Computed values

| formula | space group | case | theory | remark | net magnetization [μB per atom] | experimental value |
|---|---|---|---|---|---|---|
| TiTaCoAl5 | P4/mmm | - | r2SCAN+SOC | not the ground state | 0.43 | - |
| Fe3Co2Ni | P2/m | - | HSE03 | doubtful: the cell isn't fully relaxed | 2.41 | - |
| Co2NiAl | P4/mmm | at 6 GPa | BEEF-vdW | - | 0.71 | - |
| VMo2S5Se | P3m1 | - | DFT (PBEsol) | - | 0.08 | - |
| YCo4Ga | F-43m | -3% uniaxial strain along [001] | LDA+SOC | - | 0.65 | unstrained YCo4Ga (alloy, P6/mmm): saturation moment per atom = 0.7167 μB (4 K, magnetisation to 9 T) |
| NbCo2Cu | P4/mmm | on the lattice of NbRh2Cu | OFR2 | - | 0.00 | - |
| CsOsF6 | R-3m | +3.6% shear strain between [1-100] and [11-20] | PBEsol+SOC | - | 0.35 | - |
| NaCl-type CrC | - | ε_biax = +1.6% in the (110) plane | revTPSS | - | 0.85 | - |